Task: estimate the PBE+U result for lithium europium niobium oxide (Li2EuNb2O7) (space group Cmcm, orthorhombic).
Answer: volume per atom 12 Å^3/atom

Task: estimate the SevenNet-l3i5+D3(BJ) (machine-learned potential) result for titanium yttrium scandium oxide (TiYSc2O6) (space group R32, rhombohedral).
Answer: volume per atom 12 Å^3/atom

Q: What does r2SCAN meta-GGA give for yttrium lutetium tantalum oxide (YLuTa2O8) (space group C2, monoclinic) ([010] axis strained uniaxially by +3%)?
A: The volume per atom is 12 Å^3/atom.

Q: What does DFT (PBEsol) give for yttrium silver titanium oxide (YAgTi2O6) (space group Pmn2_1, orthorhombic)?
A: The volume per atom is 11 Å^3/atom.

Q: What does SevenNet-0 (machine-learned potential) give for indium gallium nitride (In2GaN3) (space group Cc, monoclinic)?
A: The volume per atom is 14 Å^3/atom.

Task: estimate the SevenNet-0 (machine-learned potential) result for ordered Si0.5Ge2.5P4 (space group Pm, monoclinic).
Answer: volume per atom 23 Å^3/atom

Q: What does DFT (PBEsol) give for calcium manganese iron phosphide (CaMnFeP2) (space group I-4m2, tetragonal) (-2% (001) biaxial strain)?
A: The volume per atom is 14 Å^3/atom.

Q: What does SevenNet-l3i5 (machine-learned potential) give for Cu3S2Se (space group P-6m2) (-2.4% uniaxial strain along [0001])?
A: The volume per atom is 18 Å^3/atom.

Task: estimate the DFT (PBEsol) result for strontium cobalt vanadium oxide (Sr2CoVO6) (space group P4/mmm, tetragonal).
Answer: volume per atom 11 Å^3/atom

Q: What does r2SCAN meta-GGA give for TiTaRu2 intermetallic (space group P4/mmm, tetragonal) (at 2 GPa)?
A: The volume per atom is 15 Å^3/atom.

Task: estimate the PBEsol+U result for lead aluminum titanium oxide (PbAl2TiO6) (space group I-42m, tetragonal).
Answer: volume per atom 10 Å^3/atom

Task: estimate the EAM (force field) result for Ni3Fe intermetallic (space group I4/mmm, tetragonal) (-1.2% (001) biaxial strain).
Answer: volume per atom 10 Å^3/atom
When unstrained Ni3Fe (Pm-3m) is measured, the volume is 11.14 Å³/atom (diffraction).

Task: estimate the vdW-DF2 result for TiNiCu intermetallic (space group I4mm, tetragonal) ([110] axis strained uniaxially by +1%).
Answer: volume per atom 14 Å^3/atom

Task: estimate the PET-OMat-S (machine-learned potential) result for CsBaSb4 (space group Pm) (-1% biaxial strain in the (100) plane).
Answer: volume per atom 41 Å^3/atom

Task: estimate the DFT (PBE) result for NaBi2 intermetallic (space group Fd-3m, cubic).
Answer: volume per atom 35 Å^3/atom

Q: What does AM05 give for Ag2CuIn intermetallic (space group I-4m2, tetragonal)?
A: The volume per atom is 16 Å^3/atom.